Calculated properties

With PET-OMat-S (machine-learned potential), we obtain for PbCdSnS3 (Imm2) a volume of 24 Å3/atom.
With SevenNet-l3i5 (machine-learned potential), we obtain for HfPtSi (P6̄2m) a volume of 16 Å3/atom. As measured, HfPtSi (Pnma) has a volume of 15.91 Å³/atom (diffraction).
With rev-vdW-DF2, we obtain for HI (Fm3̄m) (at p = 1.5 GPa) a volume of 18 Å3/atom. When HI (C2/c) at ambient pressure is measured, the volume is 28.91 Å³/atom (diffraction).
With r2SCAN+rVV10, we obtain for ZrTiV3Pt (R3m) a volume of 16 Å3/atom.
Calculations on TaW₂SnS₈ (P3m1) (under uniaxial strain of +3% in the [112̄0] direction) with r2SCAN+D3(BJ) yield a volume of 20 Å3/atom.
Calculations on Cs₃KRb₂S₆ (Imm2) with PBEsol yield a volume of 38 Å3/atom.
Calculations on MnAu₃ (I4/mmm) with r²SCAN (remark: not the ground state) yield a volume of 17 Å3/atom.
Calculations on ZrV₂Ti₃Ge₂Si (Amm2) with r²SCAN yield a volume of 16 Å3/atom.
With r²SCAN, we obtain for ZnHg₄S₂Se₃ (I4̄m2) a volume of 27 Å3/atom.
Calculations on L21 UNi₂In with LDA yield a volume of 16 Å3/atom.
With r²SCAN, we obtain for WMn₂GaB₄ (Pmmm) (remark: doubtful) a volume of 9 Å3/atom.
Calculations on In₄Al₃NAs₆ (R3m) (+3% isotropic strain within the (0001) plane) with r²SCAN yield a volume of 25 Å3/atom.
With PBEsol, we obtain for ErZrBi (P4/nmm) a volume of 26 Å3/atom.
Calculations on corundum-type Mg4Ta2O9 (P-3c1) (at 3 GPa) with HSE06 yield a volume of 11 Å3/atom. Experimentally, Mg4Ta2O9 (P-3c1) at ambient pressure has a volume of 10.82 Å³/atom (diffraction).
With LDA, we obtain for 2H-TaTe₂ a volume of 25 Å3/atom. In experiments on TaTe2 (C2/m), the volume is 26.32 Å³/atom (diffraction).
Calculations on ZrTiV₃Ni (R3m) with HSE03 yield a volume of 15 Å3/atom.
Calculations on Sc₄NiAu₂Ga (R3̄m) with SG4 yield a volume of 18 Å3/atom.
Calculations on BaNiO₃ (P6₃mc) (+0.75% isotropic strain within the (0001) plane) with BEEF-vdW yield a volume of 14 Å3/atom. In the lab, unstrained BaNiO3 (P63mc) shows a volume of 13.20 Å³/atom (diffraction).
Calculations on Ag₂Zn₅Al (I4/mmm) (initial structure: I4/mmm) with SevenNet-0 (machine-learned potential) yield a volume of 16 Å3/atom.
Calculations on HgRhSi₂ (P4/nmm) with r²SCAN yield a volume of 16 Å3/atom.
With r2SCAN+rVV10, we obtain for TaMoCo₃Cu (R3m) a volume of 13 Å3/atom.
Calculations on CaBi₂O₄ (Fd3̄m) with PBEsol yield a volume of 17 Å3/atom.
Calculations on Ag₃Cl₅ (C2/m) (under uniaxial strain of +2% in the [010] direction) with r²SCAN yield a volume of 25 Å3/atom.
Calculations on NiAu₂Cu₅ (Pmmm) with r²SCAN yield a volume of 13 Å3/atom.